[DFT (r2SCAN)] Al₃In₅Sb₈ [Pm, #6], neutral indium vacancy (V_In) (site 4 of 5), 32-atom cell: calculated largest energy gap near the Fermi level = 0.564 eV, calculated E_LUMO − E_HOMO = 0.000 eV
[HISS] ZnInF5 [C2/c], Cl substituting for F (site 1 of 3), 1 in 20: calculated largest energy gap near the Fermi level = 6.159 eV, calculated E_LUMO − E_HOMO = 6.159 eV
[HISS] Cd₄S₃Te [P4̄m2, #115], neutral sulfur vacancy (V_S) (site 1 of 2), 32-atom cell: calculated largest energy gap near the Fermi level = 1.750 eV, calculated E_LUMO − E_HOMO = 1.750 eV
[hybrid DFT (HSE06)] YAlN2 [Pna21]: calculated largest energy gap near the Fermi level = 3.531 eV, calculated E_LUMO − E_HOMO = 3.531 eV
[hybrid DFT (HSE06)] PdRaO₂ [Cmcm, #63], selenium substituting for oxygen (Se_O), 1 in 16: calculated largest energy gap near the Fermi level = 2.232 eV, calculated E_LUMO − E_HOMO = 2.232 eV
[DD-RSH-CAM] ZnSiO₃ [Ibam, #72]: calculated largest energy gap near the Fermi level = 8.315 eV, calculated E_LUMO − E_HOMO = 8.315 eV
[WC] perovskite CaRbH₃: calculated largest energy gap near the Fermi level = 3.107 eV, calculated E_LUMO − E_HOMO = 3.107 eV
[hybrid DFT (HSE06)] Ba2CuWO6 [I4/mmm], neutral O vacancy (5-fold site), 30-atom cell: calculated largest energy gap near the Fermi level = 0.441 eV, calculated E_LUMO − E_HOMO = 0.000 eV, cell spin magnetic moment = 1 μ_B, maximum spin magnetic moment on a single atom = 0.369 μ_B
[DD-r2SCANH] VS₂N₃Cl₂ [P1̄, #2], phosphorus substituting for nitrogen (P_N) (next to 1 S and 1 V), 8.33% P: calculated largest energy gap near the Fermi level = 1.616 eV, calculated E_LUMO − E_HOMO = 1.616 eV
[HSE06+D3(BJ)] In6SSe8 [Cm], neutral In vacancy (site 2 of 6), 45-atom cell (remark: doubtful: the cells may differ in a second way, such as a distortion that only some of them made, so their differences needn't come from the stated change): calculated largest energy gap near the Fermi level = 1.033 eV, calculated E_LUMO − E_HOMO = 0.000 eV
[r2SCANh] wolframite-type NbScO₄ [P2/c, #13], cadmium substituting for niobium (Cd_Nb), 1 in 4: calculated largest energy gap near the Fermi level = 2.795 eV, calculated E_LUMO − E_HOMO = 0.705 eV, cell spin magnetic moment = 3 μ_B, maximum spin magnetic moment on a single atom = 0.827 μ_B; vs experimental value: undoped NbScO4 (monoclinic wolframite-type, P2/c): band gap = 4.8 eV (powder, UV-vis diffuse reflectance)
[hybrid DFT (HSE06)] LiYMo3O8 [P3m1], S substituting for O (next to 1 Li), 1 in 24: calculated largest energy gap near the Fermi level = 2.571 eV, calculated E_LUMO − E_HOMO = 2.571 eV
[CAM-B3LYP] CsRbTl2I4 [P2/m]: calculated largest energy gap near the Fermi level = 6.439 eV, calculated E_LUMO − E_HOMO = 6.439 eV
[DFT (PBEsol)] MgCaLi₂Cl₆ [R3, #146], scandium substituting for calcium (Sc_Ca), 1 in 4: calculated largest energy gap near the Fermi level = 4.779 eV, calculated E_LUMO − E_HOMO = 0.000 eV
[DD-RSH-CAM] AcYTl2Se4 [P2/m], In substituting for Tl (site 1 of 2), 1 in 8: calculated largest energy gap near the Fermi level = 2.006 eV, calculated E_LUMO − E_HOMO = 2.006 eV
[r2SCAN+D3(BJ)-ATM] zircon-type ZrSiO₄, sulfur substituting for oxygen (S_O), 1 in 32 (remark: doubtful: the cell isn't fully relaxed): calculated largest energy gap near the Fermi level = 4.189 eV, calculated E_LUMO − E_HOMO = 4.189 eV; vs experimental value: undoped ZrSiO4 (I41/amd): band gap = 7.1 eV (estimate from synchrotron-excited luminescence spectra)
[HISS] rutile GeO₂ [P4₂/mnm, #136], iridium substituting for germanium (Ir_Ge), 1 in 8 (remark: doubtful): calculated largest energy gap near the Fermi level = 2.679 eV; vs experimental value: undoped GeO2 (rutile, P42/mnm): band gap = 4.68 eV (10 K, optical absorption)
[HISS+SOC] HfFe4Ge6 [I-42m]: calculated largest energy gap near the Fermi level = 0.797 eV, calculated E_LUMO − E_HOMO = 0.797 eV
[hybrid DFT (HSE06)] CaK₃HP₂O₈ [C2/m, #12], silicon substituting for phosphorus (Si_P), 1 in 8: calculated largest energy gap near the Fermi level = 4.992 eV, calculated E_LUMO − E_HOMO = 1.564 eV, cell spin magnetic moment = 1 μ_B, maximum spin magnetic moment on a single atom = 0.414 μ_B
[rMS-RPBEl] AgZn₈Se₉ [Cm, #8], middle pair: calculated largest energy gap near the Fermi level = 1.430 eV, calculated E_LUMO − E_HOMO = 0.000 eV
[vdW-DF-cx] ZnKRbGe [Amm2, #38]: calculated largest energy gap near the Fermi level = 0.360 eV, calculated E_LUMO − E_HOMO = 0.360 eV
[rVV10] Hf4TiS10 [P-3m1], Nb substituting for Ti, 1 in 4 (remark: doubtful): calculated largest energy gap near the Fermi level = 0.213 eV
[hybrid DFT (HSE06)] CdSrRaSb₂ [Cmc2₁, #36], bismuth substituting for antimony (Bi_Sb) (8-fold site), 1 in 12: calculated largest energy gap near the Fermi level = 0.955 eV, calculated E_LUMO − E_HOMO = 0.955 eV
[hybrid DFT (HSE06)] CeCsS₂ [R3̄m, #166] (remark: doubtful): calculated largest energy gap near the Fermi level = 2.378 eV